formula & space group & method & result & expt. \\
\hline
orthorhombic cesium gadolinium cadmium selenide (CsGdCdSe$_{3}$) & Cmcm, #63 & r²SCAN & volume 32.5 Å³/atom & volume = 31.48 Å³/atom (153 K, diffraction) \\
rutile TiO$_{2}$ & - & PBE0 & volume 10.3 Å³/atom & volume = 10.41 Å³/atom (diffraction) \\
orthorhombic BaI2 & Pnma & B3LYP & lattice constant a 9.097 Å; lattice constant b 5.607 Å; lattice constant c 11.184 Å & a = 8.922, b = 5.304, c = 10.695 Å (diffraction, on the paper's own axes) \\
Heusler Pd$_{2}$ZrSn & - & LAK & volume 18.9 Å³/atom & - \\
delta-TaN & - & optB86b-vdW & lattice constant a 4.399 Å & a = 4.336 Å (δ, NaCl type, 298 K) \\
tetragonal cesium mercury sulfide (Cs$_{2}$Hg$_{6}$S$_{7}$) & P4$_{2}$nm, #102 & HSE & calculated least direct gap 1.43 eV & band gap = 1.64 eV (direct) \\
hexagonal Ba-Sn compound BaSn$_{5}$ & P6/mmm, #191 & HSEsol & lattice constant a 5.282 Å; lattice constant c 7.127 Å & a = 5.37, c = 7.097 Å (hexagonal, single crystal, 300 K, single-crystal X-ray diffraction) \\
cubic lanthanum sulfide (La$_{3}$S$_{4}$) & I$\bar{4}$3d, #220 & GGA-PBEsol & bulk modulus 86 GPa & bulk modulus = 74 GPa \\